pyrite-type SiN2, Mo_Si center, 1 in 16 by PBEsol -> calculated largest spacing between adjacent energy levels near the Fermi level 2.723 eV, calculated highest occupied to lowest unoccupied eigenvalue gap 0.304 eV
scheelite-type barium molybdate, Na_Ba center, 1 in 4 by mTASK -> calculated largest spacing between adjacent energy levels near the Fermi level 4.992 eV, calculated highest occupied to lowest unoccupied eigenvalue gap 0.000 eV [experimental value: BaMoO4 (I41/a): optical gap 4.43 eV (at an unstated temperature, by optical absorption, on a single crystal)]
monoclinic S2 Se2 Sn1 Zr1 (No. 12), In_Sn center, 1 in 6 by HSE06+D3(BJ) -> calculated largest spacing between adjacent energy levels near the Fermi level 0.476 eV, calculated highest occupied to lowest unoccupied eigenvalue gap 0.000 eV
triclinic indium gallium aluminum phosphide (InGa6AlP8) (No. 1), neutral Al_Ga center (site 5 of 6), 32-atom cell by LDA -> calculated largest spacing between adjacent energy levels near the Fermi level 0.556 eV, calculated highest occupied to lowest unoccupied eigenvalue gap 0.556 eV
tetragonal RbBC4N4 (rubidium tetracyanoborate) (No. 88), neutral C_B center, 40-atom cell by HSE06 -> calculated largest spacing between adjacent energy levels near the Fermi level 5.482 eV, calculated highest occupied to lowest unoccupied eigenvalue gap 1.416 eV, total spin moment per cell 1 μB, largest atomic spin magnetic moment 0.072 μB
Y2ScN3 (Cmc21), Cd substituting for Sc, 16.7% Cd by HSE06 (remark: doubtful: the k-mesh, or the interpolation on it, may be too coarse) -> calculated largest spacing between adjacent energy levels near the Fermi level 1.854 eV
rhombohedral potassium gold arsenide (K3Au3As2) (No. 166), Mg_Au center, 1 in 12 by HSE06 -> calculated largest spacing between adjacent energy levels near the Fermi level 1.452 eV, calculated highest occupied to lowest unoccupied eigenvalue gap 0.000 eV
monoclinic Cl2 Mn2 S1 (No. 12), neutral V_S center, 30-atom cell by r2SCAN+rVV10 -> calculated largest spacing between adjacent energy levels near the Fermi level 1.099 eV, calculated highest occupied to lowest unoccupied eigenvalue gap 1.099 eV
orthorhombic H1 Mn1 Ni1 O3 (No. 36), Al_Mn center, 1 in 4 by DD-RSH-CAM -> calculated largest spacing between adjacent energy levels near the Fermi level 4.788 eV, calculated highest occupied to lowest unoccupied eigenvalue gap 4.788 eV, total spin moment per cell 4 μB, largest atomic spin magnetic moment 3.602 μB
monoclinic ordered Rb0.2Na0.8I (No. 12) by PBEsol -> calculated largest spacing between adjacent energy levels near the Fermi level 3.519 eV, calculated highest occupied to lowest unoccupied eigenvalue gap 3.519 eV
rhombohedral rubidium actinium indium bromide (RbAcIn2Br6) (No. 146), Mg_In center (site 1 of 2), 1 in 6 by HSE06 -> calculated largest spacing between adjacent energy levels near the Fermi level 2.091 eV, calculated highest occupied to lowest unoccupied eigenvalue gap 1.067 eV, total spin moment per cell 1 μB, largest atomic spin magnetic moment 0.179 μB
orthorhombic strontium zinc oxide (Sr2ZnO3) (No. 71) by r2SCAN -> calculated largest spacing between adjacent energy levels near the Fermi level 1.449 eV, calculated highest occupied to lowest unoccupied eigenvalue gap 1.449 eV
Cd4Hg2Se3Te3 (P3m1) by PBE0 -> calculated largest spacing between adjacent energy levels near the Fermi level 1.033 eV, calculated highest occupied to lowest unoccupied eigenvalue gap 1.033 eV
MgTlF3 fluoroperovskite, neutral Tl_i center, 40-atom cell by HLE16 -> calculated largest spacing between adjacent energy levels near the Fermi level 1.208 eV, calculated highest occupied to lowest unoccupied eigenvalue gap 0.000 eV
Hg2Zn3Se2Te3 (Cm) by AK13 -> calculated largest spacing between adjacent energy levels near the Fermi level 0.836 eV, calculated highest occupied to lowest unoccupied eigenvalue gap 0.836 eV
cubic Ba2InTaO6 (barium indium tantalate) (No. 225), Ca_Ba center, 25% Ca by GW (G0W0 from PBEsol) -> calculated largest spacing between adjacent energy levels near the Fermi level 5.801 eV, calculated highest occupied to lowest unoccupied eigenvalue gap 5.801 eV